DFT results

1. AgPt₆Zr in P4/mmm, +2.4% biaxial strain parallel to (001): r2SCAN meta-GGA a 4.095 Å, cell length c 7.757 Å, mass density 17.48 g/cc, mean NN distance 2.816 Å, distance from platinum to the closest atom in its first coordination shell 2.812 Å, longest Pt–neighbour distance in the first coordination sphere 2.896 Å
2. ScOF in R-3m: HSE06 hybrid DFT cell volume per atom 10.8 Å^3/atom; vs measured: ScOF (P21/c): volume 11.46 Å³/atom (diffraction)
3. HfS₃Te₃Zr₂ in Cm, +2.4% biaxial strain parallel to (001): OFR2 electronic DOS in a window of about ±0.2 eV centered on the Fermi energy 0.136 states/eV per atom
4. InGa4N5 in Cm, at 1.5 GPa: HSE06 hybrid DFT calculated direct band gap 2.262 eV; vs measured: In0.20Ga0.80N (alloy, P63mc): band gap 2.4 eV (film, 298 K, n-type, corrected for Fermi energy using interpolated electron mass, resonant Raman scattering)
5. ordered MnIn₀.₂Al₀.₈ in P4/mmm: PBEsol+DMFT largest paramagnetic-state d-shell local moment at long times 2.686 μ_B, maximum equal-time d-shell moment 3.050 μ_B
6. Ba₂LaNbO₆ in C2/m, under +4.5% shear between [010] and [100]: r2SCAN meta-GGA (remark: doubtful) electron effective mass 0.84 m₀
7. Cl₆InMgTi in P312: HSE06 hybrid DFT max. atomic spin moment ms 0.893 μ_B
8. C₄Nb₃ in Immm: DFT (PBEsol) E_f 0.22 eV atom⁻¹